Simulation summary

* Sr₂Pt₅Cd₅ in P6̄m2: PW91 V/N 21 A^3/atom
* V₄CN₃ in P3m1, 4.5 GPa: DFT-r2SCAN volumetric strain -1.948 %
* hcp Co in P63/mmc: DFT-PBEsol V/N 10 A^3/atom; vs expt.: volume 11.08 Å³/atom (diffraction)
* W₃S₅Se, freestanding sheet: DFT-PBE (remark: doubtful) ionization potential 5.4 eV
* VNbO₄ in I4̄m2, under biaxial strain of +1% in the (001) plane, other dimensions fixed: MACE-MPA-0 (machine-learned potential) total energy per atom referenced to zero strain 3.399 meV atom⁻¹, average in-plane normal stress (+ tensile, − compressive) 4.087 GPa
* Mg3ZnO4 in Imma: rigid-ion Morse (force field) energy difference ΔE with respect to the P4/mmm ordered configuration -0.316 meV atom⁻¹
* La₂Pt₂GaAs in Imm2: DFT-PBEsol formation energy per atom -1.1 eV atom⁻¹
* Sc₂Te₃, freestanding sheet: DFT-PBEsol EA 4.8 eV
* GeSc₂Te₄ in I4̄m2: PET-MAD-S 1.6 (machine-learned potential) lowest ω_opt(Γ) (< 0 if imaginary) -69.90 cm-1
* ordered Si₀.₅Ge₀.₅ in Cm, uniaxial [010] strain of +2.4%: Tersoff (force field) total energy per atom referenced to zero strain 5.496 meV atom⁻¹, stress along the uniaxial loading direction (positive for tension) 3.453 GPa
* CrMoN₂ in P3̄m1, 2 GPa: DFT-PBE (remark: doubtful) cell parameter a 2.789 Å, lattice parameter c 5.391 Å, density 8.048 g/cm^3, ⟨dNN⟩ 2.069 Å, shortest N–neighbor distance in the first coordination shell 2.037 Å, distance from nitrogen to the furthest atom in its first coordination sphere 2.165 Å
* CaHCl, freestanding sheet: DFT-PBE directionally averaged hole effective mass (harmonic mean) 5.036 mₑ